Calculated properties

| Compound | Space group | Case | Functional | Remark | Result | experiment |
|---|---|---|---|---|---|---|
| Ge3HfO8 | Immm | uniaxial [010] strain of -0.75% | HSE06@PBE | - | computed minimum direct band gap 3.428 eV | - |
| Al4AsPO3 | P-6m2 | - | DFT (PBE) | - | density 3.318 g cm⁻³; average nearest-neighbor distance ⟨d_NN⟩ 2.164 Å; lattice parameter a 6.743 Å; c 3.328 Å; mean O-site bond distance (CN = 4) 2.185 Å | - |
| NiIn2SnO6 | P-6m2 | ε_biax = +3.6% in the (0001) plane, all other strains zero | LAK | - | density of states within about 0.2 eV of the Fermi energy 0.156 states/eV per atom | - |
| ordered W0.5Mo0.5 | Imma | - | DFT (PBEsol) | - | density of states within about 0.2 eV of the Fermi energy 0.526 states/eV per atom | - |
| ordered Mo0.5W0.5Te2 | P-6m2 | - | rVV10 | - | elastic modulus C33 50.29 GPa; elastic modulus C44 16.77 GPa; polycrystalline Poisson's ratio ν (Hill average) 0.222 | - |
| ZrSSe | P3m1 | lattice parameters set to SnSSe values | r2SCAN meta-GGA | - | computed bandgap energy 0.89 eV | unstrained ZrSSe (alloy, P-3m1): band gap 1.32 eV (optical absorption) |
| ScCrFeCoO6 | R3 | +2.25% [1-100]/[0001] shear strain | DFT (PBEsol) | - | highest spin magnetic moment among all atomic sites 3.631 μ_B; strain energy per atom 1.565 meV per atom; shear component of the stress tensor 2.298 GPa | - |
| WMo2 | P-3m1 | - | r2SCAN meta-GGA | doubtful | mean Fermi velocity ⟨v_F⟩ 8.117 10⁵ m/s | - |